DFT results

r²SCAN+rVV10 predicts that LiTiO3 (space group P4mm) has a V/N of 11.5 Å3/atom.
PET-OMat-S (machine-learned potential) gives tetragonal LaIn₆ (space group No. 125) (uniaxial strain ε = +3% along [100]) a V/N of 28.5 Å3/atom.
DFT-PBE predicts that CuAu-ordered Ga2AsSb (space group P-4m2) has a V/N of 26.8 Å3/atom.
DFT-r2SCAN gives B3 AlP a V/N of 20.5 Å3/atom.
PET-OMat-S (machine-learned potential) gives monoclinic NaVO₂ (space group No. 12) a V/N of 11.1 Å3/atom.
non-SCC DFTB (tight binding) predicts that gamma-Si₃N₄ ((001)-plane biaxial strain: -1.5%) has a V/N of 9.3 Å3/atom. Measurements on unstrained Si3N4 (P63/m) find a volume of 10.40 Å³/atom (295 K, diffraction).
SevenNet-0+D3(BJ) (machine-learned potential) gives AlPb2NbO6 (space group I4mm) (Amm2 order with 100% unlike pairs) a V/N of 12.3 Å3/atom.
SevenNet-l3i5 (machine-learned potential) predicts that Ni6Ge2P (space group P-62m) (+2% biaxial strain in the (0001) plane) has a V/N of 11.7 Å3/atom.
SevenNet-0 (machine-learned potential) gives BaSrZr2O6 (space group Amm2) (+3.6% biaxial strain in the (001) plane) a V/N of 15.8 Å3/atom.
EAM (force field) gives AgCuAl (space group P3m1) a V/N of 15.4 Å3/atom.
DFT-PBEsol gives tetragonal Ca₆CP₂Te (space group No. 123) a V/N of 29.0 Å3/atom.
DFT-PBEsol gives orthorhombic BaPbHf₂O₆ (space group No. 25) a V/N of 14.2 Å3/atom.
MACE-MPA-0 (machine-learned potential) predicts that orthorhombic Ti₂Ta₂Ru₅Al (space group No. 38) (uniaxial strain ε = -1% along [001]) has a V/N of 14.8 Å3/atom.
DFT-PBE gives LiTaN2 (space group R-3m) a V/N of 12.6 Å3/atom.
DFT-r2SCAN gives cubic RuCo (space group No. 221) (remark: doubtful) a V/N of 13.2 Å3/atom.
rigid-ion Morse (force field) gives cubic BaSrTi₂O₆ (space group No. 225) ((110)-plane biaxial strain: +0.5%) a V/N of 12.6 Å3/atom.
DFT-PBEsol gives trigonal Cd₃PSb (space group No. 156) (at p = 2 GPa) a V/N of 22.8 Å3/atom.
DFT-PBEsol gives monoclinic InGaAl₂O₆ (space group No. 8) (uniaxial strain ε = -1% along [100]) a V/N of 10.8 Å3/atom.
SevenNet-l3i5 (machine-learned potential) predicts that monoclinic WMo₃ (space group No. 10) ((001)-plane biaxial strain: -0.75%) has a V/N of 15.9 Å3/atom.
optB86b-vdW gives CaS3 (space group Pmm2) (at 1 GPa) (remark: doubtful: the k-mesh, or the interpolation on it, may be too coarse) a V/N of 20.9 Å3/atom.
MACE-MPA-0 (machine-learned potential) predicts that monoclinic HfRu₂IrO₈ (space group No. 12) (uniaxial strain ε = -1.2% along [100]) has a V/N of 11.4 Å3/atom.
DFT-PBE gives Zr8O13 (space group R-3) a V/N of 14.7 Å3/atom.
MACE-MPA-0 (machine-learned potential) predicts that GaAlPAs (space group Pmm2) (+1% biaxial strain in the (001) plane) has a V/N of 22.3 Å3/atom.
DFT-r2SCAN gives Cs2KInI6 (space group Fm-3m) a V/N of 48.8 Å3/atom.
DFT-r2SCAN gives monoclinic In₅P₂AsN₂ (space group No. 8) a V/N of 21.6 Å3/atom.
DFT-PBE predicts that monoclinic CdSnO₃ (space group No. 12) ((010)-plane biaxial strain: -3%) has a V/N of 14.0 Å3/atom.
DFT-PBE gives InGa2AlO6 (space group Cm) a V/N of 11.7 Å3/atom.
rev-vdW-DF2 predicts that h-BN (space group No. 194) (at p = 1.5 GPa) has a V/N of 8.6 Å3/atom. In experiments on BN (P63/mmc) at ambient pressure, the volume is 9.04 Å³/atom (diffraction).
DFT-PBEsol predicts that orthorhombic Ba₂SnTiO₆ (space group No. 38) has a V/N of 13.5 Å3/atom.
DFT-r2SCAN gives rhombohedral Cd₂Zn₂S₃Se (space group No. 160) a V/N of 23.2 Å3/atom.
PET-OMAD-S (machine-learned potential) gives rhombohedral HgPbO₃ (space group No. 155) a V/N of 14.5 Å3/atom.
PET-OMat-S (machine-learned potential) predicts that trigonal SnSi₄C₅ (space group No. 156) has a V/N of 11.6 Å3/atom.